Computed values

## MnPd4Au4 (I4/mmm)
DFT-r2SCAN results
crystallographic density D_x: 14.60 g/cm3
E_compound − E_competing phases: 4 meV atom⁻¹
atomization energy per atom: 3.92 eV per atom
DOS at the Fermi level: 0.32 per eV per atom

## ScTe5 (Cmcm)
r2SCAN+rVV10, with independent particles results
Im(ñ) of the film at 365 nm: 1.67
film refractive index at 365 nm: 2.58

## CsNiAsO4 (R-3)
Boltzmann equation in r2SCAN+U results
remark: without scattering by spins
lattice thermal conductivity anisotropy κ_max/κ_min at 300 K (r2SCAN+U, BTE): 3.26
minimum over directions of the lattice thermal conductivity κ_l at 300 K from Boltzmann transport using r2SCAN with a Hubbard U correction: 1.42 W m-1 K-1
mean phonon thermal conductivity κ_ph at 300 K calculated using r2SCAN with a Hubbard U correction: 3.55 W m-1 K-1

## HoRhGe (Pnma)
isotropic Eliashberg theory in r2SCAN results
T_c (iso. Eliashberg, r2SCAN, incl. any SOC correction): 0.2 K

## Ag5SbS4 (Cmc21)
DFT-HSE06 results
computed smallest direct gap: 1.57 eV
observed: band gap = 1.6 eV (stephanite)

## Ag2HgGeS4 (Pna21)
G0W0 from r2SCAN results
n-type Fermi surface complexity factor N_v*K* from G0W0: 0.9
smallest principal electron effective mass (G₀W₀): 0.15 mₑ
G0W0 electron effective mass along the heaviest direction: 0.17 mₑ
assured electron complexity factor (G0W0): 0.9
assured DOS mass m_d* for electrons from G₀W₀: 0.15 mₑ

## Mg2NiGe (P21/m)
DFT-r2SCAN results
incompressibility: 74 GPa

## ZnGa2TeSe3 (P2/m), wavelength: 980, thickness: 1500, diameter: 30, bias: 3, gap: HSE06, bands: semilocal
a photodiode's simulation (drift-diffusion, with HSE06's gap and AMSET on r2SCAN's bands) results
PD bandwidth: 2.74 GHz
quantum efficiency under 980 nm illumination: 28 %
bandwidth-efficiency product (BEP): 0.76 GHz
J_sat: 625.4 A/cm²

## Cd3Te2S (Cc), temperature: 300
DFT-r2SCAN results
lattice thermal conductivity along the most conductive direction at 300 K (BTE, r2SCAN): 3.90 W m-1 K-1
r2SCAN-BTE orientationally averaged lattice thermal conductivity at 300 K in the isotopically pure limit: 3.68 W m-1 K-1
proportion of heat-carrying phonon scattering due to four-phonon interactions in an r2SCAN BTE calculation at 300 K: 21.3 %
phonon mean-free-path at a normalised accumulated thermal conductivity of 0.5 at 300 K (Peierls–Boltzmann equation, r²SCAN): 188.7 nm
BTE-calculated LTC along the a axis at 300 K using r2SCAN: 3.69 W m-1 K-1
lattice contribution to the thermal conductivity along b at 300 K (Boltzmann transport, r2SCAN meta-GGA): 3.47 W m-1 K-1

## Pb3Zn2O8 (C2/m)
DFT-HSE06 results
computed E_g: 1.33 eV

## NaCo2(SeO4)2(OH)·H2O (Cm)
r2SCAN+U, with HSE06's ε∞ results
static k value: 8.5

## MoNi3 (Pmmn)
DFT-PBEsol results
formation energy from the elements: -0.12 eV per atom

## BeTe (Fm-3m)
DFT-r2SCAN results
net spin moment: 0.00 μ_B/atom

## pseudobrookite-type Ti3O5
r2SCAN, with independent particles results
Im(ñ) of the film at 193 nm: 1.07
film refractive index at 193 nm: 2.20
thickness giving an optical density (OD) of 3 at a wavelength of 193 nm: 98 nm

## Cr2AlB2 (Cmmm)
r2SCAN, for the best-conducting or the mean polarisation results
remark: above a zero of ε1 at 0.66 eV that is too damped to count
energy of the first plasmon for the polarisation of highest conductivity or averaged over polarisations: 23.27 eV

## Ca3VN3 (Cmcm)
DFT-r2SCAN results
volume per atom: 15.8 A^3/atom
observed: volume = 16.04 Å³/atom (diffraction)